Simulation summary

hcp hafnium in P6_3/mmc, hexagonal, under biaxial strain of +0.75% in the (10-10) plane / r²SCAN / electronic density of states near the Fermi level (within about 0.2 eV) 0.667 states/eV per atom / mean magnitude of the group velocity on the Fermi surface 4.573 10⁵ m/s / energy relative to the unstrained structure 1.622 meV per atom / mean biaxial stress (tension positive) 1.520 GPa
L10 NiFe in P4/mmm, -3% biaxial strain in the (001) plane / PBEsol / net magnetization 1.50 μ_B/atom [experiment: unstrained Fe0.5Ni0.5 (alloy, Fm-3m): saturation moment per atom = 1.65 μB (magnetisation)]
tetragonal AlSc3N4 in P4/mmm, tetragonal, [110] axis strained uniaxially by -1.2% / PET-OMAD-S+D3(BJ) (machine-learned potential) (remark: without LO-TO splitting) / highest optical phonon frequency at Γ 770 cm-1
Ba3Os2MnO9 in P3m1 / PBE+U / cell volume per atom 13.8 Å^3/atom
rhombohedral ScGaCaN2 in R3m, rhombohedral / PET-MAD-S 1.6 (machine-learned potential) / bulk modulus B 110 GPa
tetragonal ZrHfSi2O8 in I-4m2, tetragonal, [100] axis strained uniaxially by +1.2% / HSE06@PBE / calculated band gap 6.79 eV
orthorhombic Ga2Tl2SeTe3 in Cmcm, orthorhombic / WC (remark: doubtful: it includes the strain energy of another functional's geometry) / formation energy from the elements -0.37 eV/atom
orthorhombic GeSiO4 in Cmmm, orthorhombic, under biaxial strain of +1.5% in the (001) plane / PBE / lattice parameter along the a axis 6.236 Å / unit-cell parameter b 6.300 Å / length of lattice vector c 2.786 Å / crystallographic density Dx 4.997 g/cm³ / mean NN distance 1.839 Å / minimum first-shell distance around O 1.811 Å
Cs3Bi2Br9 in P-3m1, +4.5% uniaxial strain along [1-100], other dimensions held / PBEsol / effective mass of electrons 0.40 m_e
rhombohedral Rh2La3 in R-3, rhombohedral / r²SCAN / crystallographic density Dx 7.810 g/cm³ / mean NN distance 2.926 Å / lattice parameter along the a axis 8.980 Å / length of lattice vector c 17.06 Å / average nearest-neighbor distance at the 9-coordinate Rh site 3.090 Å
orthorhombic AlGa5P6 in C222, orthorhombic, under biaxial strain of -1.2% in the (001) plane / r²SCAN (remark: without LO-TO splitting) / highest optical phonon frequency at Γ 455 cm-1
orthorhombic CdPbSeTe in Pmm2, orthorhombic / HSE06@PBE / calculated band gap 0.96 eV
YScInN3 in P3m1 / GW (G0W0@LDA) / calculated band gap 2.16 eV
cubic bismuth trifluoride in Fm-3m, cubic / PET-OMAD-S (machine-learned potential) / cell volume per atom 11.5 Å^3/atom [experiment: volume = 12.10 Å³/atom (295 K, diffraction)]
rhombohedral AlZnScO4 in R3m, rhombohedral, under biaxial strain of -3% in the (0001) plane / PBEsol / cell volume per atom 10.4 Å^3/atom
tetragonal Ni12Fe3Mn in P4/mmm, tetragonal, under biaxial strain of +0.8% in the (001) plane / PBEsol / calculated band gap 0.00 eV